First-principles data

ScSb3Se6 (R3m) | rVV10 (remark: without LO-TO splitting) | highest zone-center phonon frequency: 244 cm⁻¹
tetragonal hafnia (P42/nmc), +5.4% shear strain between [001] and [110] | LDA (remark: without LO-TO splitting) | highest zone-center phonon frequency: 679 cm⁻¹ [observed: unstrained HfO2 (P21/c): highest zone-centre phonon 773 cm⁻¹ (Raman scattering)]
1T-HfS2 (P-3m1), +1.5% biaxial strain in the (0001) plane | LDA (remark: without LO-TO splitting) | highest zone-center phonon frequency: 335 cm⁻¹ [observed: unstrained HfS2 (1T, P-3m1): highest zone-centre phonon 337.4 cm⁻¹ (single crystal, 300 K, Raman scattering)]
monoclinic bismuth(III) telluride (P21/m) | r2SCAN (remark: without LO-TO splitting) | highest zone-center phonon frequency: 139 cm⁻¹ [observed: Bi2Te3 (R-3m): highest zone-centre phonon 134 cm⁻¹ (single crystal, 298 K, A1g Raman mode, bulk, Raman spectroscopy)]
rhombohedral KAlSbH (R3m) | PBEsol (remark: without LO-TO splitting) | highest zone-center phonon frequency: 1550 cm⁻¹
orthorhombic SrPtO3 (Imma), +2% biaxial strain in the (100) plane | MACE-MPA-0 (machine-learned potential) (remark: without LO-TO splitting) | highest zone-center phonon frequency: 502 cm⁻¹
cubic Ni4AlGe3 (Im-3m) | HSE06 (remark: without LO-TO splitting) | highest zone-center phonon frequency: 288 cm⁻¹
InGa3AlN5 (R3m), +0.8% biaxial strain in the (0001) plane | r2SCAN (remark: without LO-TO splitting) | highest zone-center phonon frequency: 780 cm⁻¹
orthorhombic MgYZn4 (Immm) | MACE-MPA-0 (machine-learned potential) (remark: without LO-TO splitting) | highest zone-center phonon frequency: 211 cm⁻¹
tetragonal TiIrCoGe (I-4m2), +2% uniaxial strain along [001], other dimensions held | r2SCAN (remark: without LO-TO splitting) | highest zone-center phonon frequency: 292 cm⁻¹
hexagonal Ti3Ir2In3 (P-62m) | SevenNet-l3i5 (machine-learned potential) (remark: without LO-TO splitting) | highest zone-center phonon frequency: 233 cm⁻¹
TiSi2C3 (P63mc) | r2SCAN (remark: without LO-TO splitting) | highest zone-center phonon frequency: 873 cm⁻¹